DFT results

Crystal	Symmetry	Case	Theory	Remark	Result	observed
monoclinic Zr$_4$GeSi$_7$	C2, No. 5	-	revTPSS	doubtful: it includes the strain energy of another functional's geometry	E$_{form}$ -0.7 eV atom⁻¹	-
rhombohedral SnGe$_7$Si$_2$	R3m, No. 160	biaxially strained by -2% in the (0001) plane	optB88-vdW	-	electronic density of states near the Fermi level (within about 0.2 eV) 0.068 states/eV per atom	-
HfTiTaN3	P3m1	-	optB88-vdW	-	electronic density of states near the Fermi level (within about 0.4 eV) 0.381 states/eV per atom	-
tetragonal Zn$_2$STe	P$\bar{4}$m2, No. 115	-	GGA-PBEsol	-	lowest optical phonon frequency at Γ (imaginary shown as negative) 67.39 cm^-1	-
anatase titanium(IV) oxide	-	biaxially strained by -1.6% in the (100) plane	GGA-PBE	-	effective mass of electrons 0.59 m_e	unstrained TiO2 (anatase, I41/amd): electron mass = 1 m_e (smallest effective mass, slightly oxygen-deficient)
beta-trisilicon tetranitride	-	+0.75% uniaxial deformation along [0001]	non-SCC DFTB (tight binding)	-	lowest optical phonon frequency at Γ (imaginary shown as negative) 132.6 cm^-1	-
Sr2CuWO6	I4/m	-	AM05	-	maximum spin magnetic moment on a single atom 0.446 μ_B	ordered moment = 0.57 μB (for Cu, 3 K, high-flux neutron powder diffraction)
monoclinic In$_6$As$_5$Sb	Pm, No. 6	-	GGA-PBE	-	average volume per atom 31 Å3/atom	-
TiSiC2	P3m1	-1.5% biaxial strain in the (0001) plane	optB88-vdW	-	directionally averaged hole effective mass (harmonic mean) 0.715 m_e	-
orthorhombic SnSi$_3$O$_8$	Pmmm, No. 47	biaxially strained by +1% in the (001) plane	GGA-PBEsol	-	theoretical band gap 2.8 eV	-
rhombohedral CdCrS$_2$	R3m, No. 160	-	LDA	-	net magnetization 1.0 Bohr magnetons per atom	-
trigonal TiZrMo$_4$N$_6$	P3m1, No. 156	-	MACE-MPA-0 (machine-learned potential)	-	c$_{44}$ 147.4 GPa	-